iron palladium (FePd) (#194) (ε$_{biax}$ = +1% in the (0001) plane) was studied in PBEsol, where its lattice constant a equals 2.700 Å, its lattice constant c equals 8.502 Å, its density equals 10.04 g/cm³, its mean distance to the nearest neighbour equals 2.636 Å, its shortest distance from Fe to its first shell of neighbours equals 2.636 Å and its longest distance from Fe to its first shell of neighbours equals 2.700 Å.
Within PBE+D3(BJ), Mo$_3$WS$_7$Se (#156) (ε$_{biax}$ = -1% in the (0001) plane) is found to have a theoretical band gap of 0.6 eV.
Within WC, Cu$_2$LiKTe$_2$ (#164) is found to have a volume of 23 Å³/atom.
Within PET-OMAD-S (machine-learned potential), germanium monosulfide (GeS) (#160) is found to have a bulk modulus of 51 GPa. In experiments on GeS (alpha-SnS type, Pnma), the bulk modulus is 40.7 GPa.
Within r2SCAN, zirconium germanate (ZrGeO$_4$) (#115) (remark: without LO-TO splitting) is found to have a top optical phonon of 713 cm-1. When ZrGeO4 (I41/a) is measured, the highest zone-centre phonon is 802 cm⁻¹ (powder, Raman spectroscopy).
SnAu$_2$InAg (#156) (+2.4% (10$\bar{1}$0) biaxial strain, out-of-plane dimension fixed) was studied in PET-OMat-S (machine-learned potential), where its energy relative to the unstrained cell equals 8.836 meV/atom and its mean in-plane stress, positive in tension equals 2.460 GPa.
Within rev-vdW-DF2, TiO2 (P3221) (+1.6% biaxial strain in the (0001) plane) is found to have a lowest optical phonon at the zone centre (negative if imaginary) of -65.91 cm⁻¹.
Within PBEsol, SnTiBa$_2$O$_6$ (#38) is found to have a longest distance from O to its first shell of neighbours of 2.088 Å.
Within PBEsol, MoW (#65) (under uniaxial strain of +1.5% in the [001] direction, other dimensions fixed) is found to have a lowest optical phonon at the zone centre (negative if imaginary) of 135.9 cm⁻¹.
Within PBE, TaSbO$_5$ (#10) is found to have a theoretical smallest direct gap of 1.636 eV.
Within r2SCAN, Pb$_3$GeS$_4$ (#123) is found to have a theoretical band gap of 0.5 eV.
Within rVV10, FeBN$_2$ (#187) is found to have an energy of formation of 0.0 eV/atom.
Within PBE+D3(BJ), Ag2CdSiSe4 (I-4) is found to have an energy of formation of -0.3 eV/atom.
Within r2SCAN, CSi$_3$ (#156) is found to have a lattice constant a of 3.416 Å, a lattice constant c of 11.67 Å, a density of 2.712 g/cm³, a mean distance to the nearest neighbour of 2.044 Å, a shortest distance from C to its first shell of neighbours of 1.905 Å and a longest distance from C to its first shell of neighbours of 2.052 Å.
K2NiF4-type strontium orthotitanate (ε$_{biax}$ = +2% in the (110) plane) was studied in LAK (remark: doubtful), where its mean electron mass equals 0.71 m_e.
Within PBE+U, RbCr11O17 (R3m) is found to have a largest spin moment on one atom of 3.580 μB.
A 2D form of Ge$_2$SeTe was studied in HSE06@PBE, where its theoretical smallest direct gap equals 0.990 eV.
Within PET-OMat-S (machine-learned potential), Ge4S5TeSe2 (Cm) is found to have a lowest optical phonon at the zone centre (negative if imaginary) of 40.63 cm⁻¹.
Within PBEsol, NbBSi$_2$ (#160) is found to have a density of states within about 0.2 eV of the Fermi level of 0.413 states/eV per atom and a mean Fermi velocity of 5.321 10⁵ m/s.
Nb$_3$SrC$_6$ (#160) was studied in PBE, where its density of states within about 0.2 eV of the Fermi level equals 0.387 states/eV per atom.
Within PBE+D3(BJ), 6H-silicon carbide (initially P63mc, polymorph 2) is found to have a theoretical smallest direct gap of 3.121 eV. Measurements on SiC (cubic, F-43m) find a smallest direct gap of 6.0 eV (300 K).
Within PBE, PtFe$_2$Mn (#156) (remark: doubtful) is found to have a volume of 13 Å³/atom.
tantala (Ta$_2$O$_5$) (#59) (ε$_{biax}$ = +1.2% in the (001) plane) was studied in PBEsol, where its energy relative to the unstrained cell equals 6.587 meV/atom and its mean in-plane stress, positive in tension equals 6.614 GPa.
Within PBE, ordered Cs0.5Na0.5Cl (#166) (-1.5% biaxial strain in the (0001) plane) is found to have a volume of 32 Å³/atom.